Computed values

Crystal, Space group, Case, Functional, Computed bandgap [eV], expt.
roquesite (copper indium sulfide), -, +1.5% biaxial strain parallel to (001), hybrid DFT (HSE06), 1.2, "unstrained CuInS2 (chalcopyrite, I-42d): band gap = 1.55 eV (single crystal, optical absorption)"
Sc2SiGe, Amm2, applied [010]–[001] shear of +2.25%, OFR2, 0.0, -
GeSiC2, P-6m2, +0.5% uniaxial strain along [11-20], LDA (VWN), 1.5, -
InGeSbS, P3m1, -, CAM-B3LYP, 3.0, -